Calculated properties

SCAN run on dolomite (CaMgC2O6), pressure: 9 GPa finished: theoretical energy gap = 5.90 eV
PBE0 run on AgBr [F-43m] finished: theoretical energy gap = 2.61 eV [expt.: AgBr (Fm-3m): band gap 2.5 eV (powder, UV-vis diffuse reflectance)]
DFT (PBE) run on Li2ICl [P4/mmm] finished: theoretical energy gap = 4.70 eV
PBE0 run on YPtP [F-43m] finished: theoretical energy gap = 0.86 eV
GW (G₀W₀@PBE) run on zinc-blende boron nitride, uniaxial strain ε = +2.4% along [110] finished: theoretical energy gap = 5.68 eV [expt.: unstrained BN (zincblende, F-43m): band gap 6.4 eV (300 K, indirect)]
DFT (PBE) run on zinc-blende GaAs [F-43m] finished: theoretical energy gap = 0.16 eV [expt.: band gap 1.35 eV (ZnS type, 298 K)]
PW91 run on rock-salt magnesium sulfide [Fm-3m], uniaxial strain ε = +1.5% along [110] finished: theoretical energy gap = 2.68 eV
vdW-DF-cx run on L12 AuCu3 finished: theoretical energy gap = 0.00 eV [expt.: band gap 0 eV (a metal, no gap)]
DFT (PBEsol) run on ScNi2Si2 [I4/mmm] finished: theoretical energy gap = 0.00 eV
HSE06@PBE run on zinc oxide (ZnO), biaxial ε∥ = +2.4%, (0001) plane finished: theoretical energy gap = 2.58 eV [expt.: unstrained ZnO (P63mc): band gap 3.2 eV (bulk)]
DFT-LDA run on dibarium nitride (Ba2N) [R-3m], biaxial ε∥ = +1%, (0001) plane finished: theoretical energy gap = 0.00 eV [expt.: unstrained Ba2N (R-3m): band gap 0 eV (metallic, no gap)]
HSE03 run on AuGaPAs [P3m1] finished: theoretical energy gap = 0.00 eV
TPSS run on parascandolaite (potassium magnesium fluoride) finished: theoretical energy gap = 7.70 eV
DFT (PBE) run on tantalum nitride (TaN) [I41md] finished: theoretical energy gap = 0.57 eV [expt.: TaN (ε, hexagonal B35): band gap 0 eV (a metal, no gap)]
DFT (r2SCAN) run on nickeline (nickel arsenide), biaxial ε∥ = +1%, (0001) plane finished: theoretical energy gap = 0.00 eV [expt.: unstrained NiAs (niccolite, P63/mmc): band gap 0 eV (metallic, no gap)]
DFT (r2SCAN) run on cadmium telluride (CdTe) finished: theoretical energy gap = 1.15 eV [expt.: band gap 1.44 eV (cubic, direct)]
revPBE run on zinc telluride (ZnTe), pressure: 4 GPa finished: theoretical energy gap = 1.81 eV [expt.: ZnTe (F-43m) at ambient pressure: band gap 2.26 eV (298 K)]
DFT-LDA run on aluminum antimonide (AlSb), pressure: 6 GPa finished: theoretical energy gap = 0.96 eV [expt.: AlSb (sphalerite, F-43m) at ambient pressure: band gap 1.58 eV (300 K, indirect)]
GW (G₀W₀@PBE) run on gallium phosphide (GaP), biaxial ε∥ = +2.4%, (001) plane finished: theoretical energy gap = 1.65 eV [expt.: unstrained GaP (F-43m): band gap 2.24 eV (300 K)]
rSCAN run on wurtzite CdSe [P63mc], at 1 GPa finished: theoretical energy gap = 1.09 eV [expt.: CdSe (α, P63mc) at ambient pressure: band gap 1.74 eV (298 K)]
DFT (PBE) run on Pt2GeSi [Pmm2], fixed Ni2GeSi cell finished: theoretical energy gap = 0.00 eV
PBE+D3(BJ) run on MgCdSe2 [P3m1] finished: theoretical energy gap = 1.39 eV
r²SCAN0 run on Ti2Pt2GeSi [P-4m2], [001], [110] shear strain component = +6.75% finished: theoretical energy gap = 2.21 eV
DFT (r2SCAN) run on Nb2CSn MAX phase finished: theoretical energy gap = 0.00 eV [expt.: band gap 0 eV (a metal, no gap)]